First-principles data

r2SCAN gives Rh2PtNiAl4 in R-3m a volume of 13.2 Å³ per atom.
Experimentally, unstrained Bi2S3 (Pnma) has a volume of 25.35 Å³/atom (diffraction). rSCAN gives rhombohedral bismuth sulfide Bi2S3 in #167 (ε_[0001] = +1.6%, uniaxial) a volume of 27.8 Å³ per atom.
SevenNet-l3i5 (machine-learned potential) gives hexagonal sodium silver telluride NaAgTe in #194 a volume of 27.0 Å³ per atom.
MS0 predicts that tetragonal Cl1 Lu1 O4 Sb2 in #123 (+0.8% biaxial strain parallel to (100)) has an energy relative to the unstrained cell of 0.396 meV/atom and a mean in-plane stress, positive in tension of 0.845 GPa.
HSE06+D3(BJ) predicts that monoclinic ordered Zr0.5Ti0.5Se2 in #10 (ε_[010] = -2%, uniaxial) has a density of states within about 0.2 eV of the Fermi level of 0.061 states/eV per atom, an energy relative to the unstrained cell of 3.637 meV/atom and a uniaxial stress, positive in tension of -2.551 GPa.
r2SCAN gives orthorhombic intermetallic K2CuBi in #63 a volume of 34.1 Å³ per atom.
AFQMC gives CaPbS2 in R-3m a cohesive energy of 4.332 eV/atom.
When unstrained BN (F-43m) is measured, the volume is 5.91 Å³/atom (diffraction). r2SCAN+rVV10 predicts that rhombohedral BN (ε_[11-20] = +3%, uniaxial) has a volume of 9.0 Å³ per atom.